Computed values

r2SCAN meta-GGA run on trigonal ZrVS₄ (space group #164) (remark: doubtful) finished: DOS near EF (about ±0.2 eV) = 0.262 states/eV per atom, spin polarization around the Fermi energy = 85.47 %
DFT (PBE) run on body-centered cubic K finished: DOS near EF (about ±0.2 eV) = 0.746 states/eV per atom, average electron speed at the Fermi level = 8.349 10⁵ m/s, G_Hill = 1.25 GPa, Young's modulus (Voigt–Reuss–Hill average) = 3.35 GPa, c11 = 4.07 GPa, c12 = 3.39 GPa; vs measured: shear modulus = 1.3 GPa (bcc), Young's modulus = 3.53 GPa (bcc), C11 = 4.16 GPa (6 K), C12 = 3.14 GPa (bcc, single crystal, 298 K)
DFT (PBE) run on monoclinic Cr₃Se₄ (space group #12) finished: DOS near EF (about ±0.2 eV) = 0.327 states/eV per atom, spin polarization around the Fermi energy = 78.37 %, largest local magnetic moment (spin contribution) = 3.374 μB; vs measured: ordered moment = 4 μB (for Cr, 4.2 K, Cr I site)
GFN1-xTB (tight binding) run on trigonal GeSi₃C₃Sn (space group #156), uniaxial strain ∥ [11̄00]: +0.5% finished: DOS near EF (about ±0.2 eV) = 0.091 states/eV per atom, energy difference ΔE with respect to the unstrained lattice = 0.114 meV/atom, uniaxial stress (tension positive) = 0.947 GPa
SCAN run on YSc (space group P-6m2), +1.2% biaxial strain in the (0001) plane finished: DOS near EF (about ±0.2 eV) = 1.915 states/eV per atom, energy difference ΔE with respect to the unstrained lattice = 2.037 meV/atom, avg. in-plane stress (+ = tension) = 1.125 GPa
DFT (PBE) run on rhombohedral ordered Hf₀.₄Zr₀.₂Ti₀.₄N (space group #166), uniaxial strain ∥ [0001]: +1.5% finished: DOS near EF (about ±0.2 eV) = 0.403 states/eV per atom, energy difference ΔE with respect to the unstrained lattice = 2.497 meV/atom, uniaxial stress (tension positive) = 5.042 GPa
DFT (PBEsol) run on hexagonal WC, (0001) plane strained biaxially by -1% finished: DOS near EF (about ±0.2 eV) = 0.137 states/eV per atom, energy difference ΔE with respect to the unstrained lattice = 6.507 meV/atom, avg. in-plane stress (+ = tension) = -9.546 GPa
PBE+D3(BJ) run on PbGeAs₂, 2D sheet, using the PbSiAs₂ cell parameters finished: DOS near EF (about ±0.2 eV) = 0.182 states/eV per atom
r2SCAN meta-GGA run on tetragonal Cu₂Cd₂N (space group #123), under 3 GPa pressure finished: DOS near EF (about ±0.2 eV) = 0.345 states/eV per atom
DFT (PBE) run on D022 NbAl₃, (001) plane strained biaxially by +2.25% finished: DOS near EF (about ±0.2 eV) = 0.138 states/eV per atom
r2SCAN+rVV10 run on rhombohedral NbMoS₄ (space group #160) finished: DOS near EF (about ±0.2 eV) = 0.404 states/eV per atom
r2SCAN+D3(BJ) run on monoclinic SbGaSe₂Te (space group #12), (100) plane strained biaxially by +1% finished: DOS near EF (about ±0.2 eV) = 0.263 states/eV per atom, avg. in-plane stress (+ = tension) = 0.866 GPa
DFT (PBE) run on cubic Zr (space group #225) finished: DOS near EF (about ±0.2 eV) = 1.516 states/eV per atom, average electron speed at the Fermi level = 4.780 10⁵ m/s, direction-averaged Drude plasma frequency = 6.547 eV, ⟨ρλ⟩ (orientational average) = 5.918 10⁻¹⁶ Ω m², energy relative to hcp = 39.96 meV/atom
PBE+D3(BJ) run on hexagonal VReS₄ (space group #187), biaxially strained by +3% in the (0001) plane, cell otherwise fixed finished: DOS near EF (about ±0.2 eV) = 0.897 states/eV per atom, energy difference ΔE with respect to the unstrained lattice = 11.68 meV/atom, avg. in-plane stress (+ = tension) = 4.316 GPa
DFT (PBEsol) run on VO2 (space group P42/mnm), on the lattice of NbO2 finished: DOS near EF (about ±0.2 eV) = 0.671 states/eV per atom, spin polarization around the Fermi energy = 98.99 %, largest local magnetic moment (spin contribution) = 0.881 μB
DFT (PBE) run on TaRe₂S₅Se, 2D sheet, -1.2% in-plane uniaxial strain perpendicular to the shortest lattice vector (remark: doubtful: the average over energy may be far from the value at the Fermi level itself, and can even change the other way) finished: DOS near EF (about ±0.2 eV) = 0.427 states/eV per atom
DFT (PBEsol) run on tetragonal Cs₂AuInI₆ (space group #123) finished: DOS near EF (about ±0.2 eV) = 0.127 states/eV per atom
DFT (PBEsol) run on Au3Cu4 (space group Imm2), +1% biaxial strain in the (001) plane finished: DOS near EF (about ±0.2 eV) = 0.279 states/eV per atom, energy difference ΔE with respect to the unstrained lattice = 0.998 meV/atom
DFT (PBE) run on trigonal CuNiAl₃ (space group #156), using the PtNiAl₃ cell parameters finished: DOS near EF (about ±0.2 eV) = 0.209 states/eV per atom, direction-averaged Drude plasma frequency = 5.562 eV, bare in-plane plasma frequency ωp,ab = 5.898 eV, intraband plasma energy for polarisation parallel to the c axis = 4.821 eV, ⟨ρλ⟩ (orientational average) = 14.85 10⁻¹⁶ Ω m², in-plane ρλ product = 13.34 10⁻¹⁶ Ω m²
DFT-LDA run on trigonal SnPtTe₄ (space group #156) finished: DOS near EF (about ±0.2 eV) = 0.410 states/eV per atom
DFT-LDA run on rhombohedral YTaO₂S₂ (space group #166) (remark: doubtful) finished: DOS near EF (about ±0.2 eV) = 0.117 states/eV per atom
r2SCAN meta-GGA run on rock-salt TiN (space group Fm-3m) finished: DOS near EF (about ±0.2 eV) = 0.409 states/eV per atom, average electron speed at the Fermi level = 7.292 10⁵ m/s
DFT (PBE) run on tetragonal Ca₂CuSbO₄ (space group #123), under 10 GPa pressure finished: DOS near EF (about ±0.2 eV) = 0.195 states/eV per atom
DFT (PBEsol) run on trigonal SnSSe (space group #164), using the WSSe cell parameters finished: DOS near EF (about ±0.2 eV) = 0.505 states/eV per atom